Calculated properties

formula & space group & system & method & remark & result & experiment \\
\hline
Al2Pb & I4/mmm & - & rev-vdW-DF2 & doubtful: it relaxed to a cell whose proportions differ from the given one's by over 8% & atomic volume 23.6 A^3/atom & - \\
SbB$_2$N$_3$ & C2/m, No. 12 & - & DFT (LDA) & - & electron band mass 0.55 m_0 & - \\
LaYO$_3$ & R3c, No. 161 & - & hybrid DFT (HSE06) & - & calculated direct gap E$_g$,dir 6.045 eV & - \\
PbAl$_2$TiO$_6$ & I-42m, No. 121 & - & PBEsol+U & - & calculated direct gap E$_g$,dir 1.391 eV & - \\
SrPbZrSnO$_6$ & I-4, No. 82 & - & DFT (r2SCAN) & - & calculated E$_{gap}$ 3.81 eV & - \\
BaLa2ZrO6 & P21/c & -3% uniaxial strain along [010] & DFT (PBEsol) & - & ΔE vs. the undeformed cell 2.362 meV/atom; uniaxial stress σ (positive in tension) -1.366 GPa & - \\
CaCu3Ti4O12 & Im-3 & +1.5% biaxial strain in the (111) plane & DFT (PBEsol) & - & DOS within ~0.4 eV of E$_F$ 0.168 states/eV per atom; DOS spin polarization near E$_F$ 1.74 %; largest single-site spin moment (m$_{max}$) 0.537 μ_B; ΔE vs. the undeformed cell 4.829 meV/atom; mean biaxial stress (tension positive) 5.368 GPa & CaCu3Ti4O12 (Im-3): ordered moment 0.796 μB (for Cu, at 2 K, by neutron diffraction, on a single crystal) \\
InScN$_2$ & R3m, No. 160 & - & DFT (LDA) & - & ΔE relative to the P-4m2 configuration -3.102 meV/atom & - \\
MgCdSn$_2$P$_4$ & I-4, No. 82 & +1% (001) biaxial strain & DFT (PBEsol) & - & atomic volume 25.1 A^3/atom & - \\
SnGeO2 & P4mm & - & GW (G₀W₀@PBEsol) & - & calculated direct gap E$_g$,dir 2.707 eV & - \\
AgInSeTe & I2$_1$2$_1$2$_1$, No. 24 & -1.6% (001) biaxial strain & DFT (PBE) & - & longest Te bond length in the first coordination shell 2.825 angstrom; strain along the (001) plane normal 2.233 % & - \\
Cu2Fe2Nb2O9 & P-3c1 & - & DFT (r2SCAN) & - & largest single-site spin moment (m$_{max}$) 3.990 μ_B & - \\
MnP-type NiSi & Pnma, No. 62 & +2.4% (001) biaxial strain & DFT (LDA) & - & calculated E$_{gap}$ 0.00 eV & unstrained NiSi (Pnma): band gap 0 eV (metallic, no gap) \\
SbRhS$_4$ & - & isolated sheet & DFT (LDA) & - & valence band maximum below the vacuum level 5.91 eV & - \\
CoNi$_3$Ge$_4$ & R3, No. 146 & - & DFT (PBEsol) & - & DOS(E$_F$) 0.588 states/eV per atom & - \\
PtCdPb & F-43m & - & PW91 & - & DOS within ~0.4 eV of E$_F$ 0.412 states/eV per atom & - \\
MgZn$_4$S$_5$ & R3m, No. 160 & -1.5% (0001) biaxial strain & PET-OMAD-S (machine-learned potential) & - & atomic volume 19.5 A^3/atom & - \\
HfZrO$_4$ & P-4m2, No. 115 & - & DFT (PBEsol) & - & lowest q = 0 optical phonon frequency ν$_{opt}$ (minus sign if imaginary) 98.34 1/cm; average ε$_∞$ 5.365 & - \\
Sc$_2$TaBiO$_8$ & I-4, No. 82 & lattice fixed to that of Sc$_2$TaNbO$_8$ & DFT (r2SCAN) & - & average nearest-neighbour interatomic distance 1.984 angstrom; ⟨d⟩ from the Bi site to its 4 NNs 2.018 angstrom & - \\
HfCo$_6$Ge$_3$Si$_3$ & P-6m2, No. 187 & under uniaxial strain of -0.75% in the [11-20] direction & DFT (PBEsol) & - & atomic volume 12.2 A^3/atom & - \\
LiFe6Ge3Si & R3m & - & PW91 & - & calculated E$_{gap}$ 0.00 eV & - \\
Ba$_2$SrTi$_3$O$_9$ & Pmm2, No. 25 & - & DFT (PBE) & doubtful & reciprocal of the direction-averaged inverse hole effective mass 1.317 m_0 & - \\
monoclinic WO3 & P21/c & +1.2% biaxial strain in the (100) plane & DFT (PBEsol) & - & atomic volume 14.0 A^3/atom & unstrained WO3 (P21/c): volume 13.24 Å³/atom (diffraction) \\
Pt$_2$TeSe$_3$ & P2/m, No. 10 & +2% (001) biaxial strain & DFT (r2SCAN) & doubtful & DOS within ~0.4 eV of E$_F$ 0.248 states/eV per atom & - \\